DFT results

Formula & Symmetry & Case & Method & Remark & Result & experiment \\
\hline
copper peroxide & #227 & - & PBE+U & - & net spin moment 0.33 μ_B/atom & - \\
magnesium silicon nitride & #156 & - & RPBE & - & static εr 9.9 & MgSiN2 (Pna21): static permittivity 10 (powder) \\
In4N3Cl3 & #8 & -1% isotropic strain within the (001) plane & GGA-PBE & - & volume per atom 22.1 Å^3/atom & - \\
SbNbO4 & P21/c & - & WC & doubtful: it includes the strain energy of another functional's geometry & ΔEf -2.17 eV per atom & - \\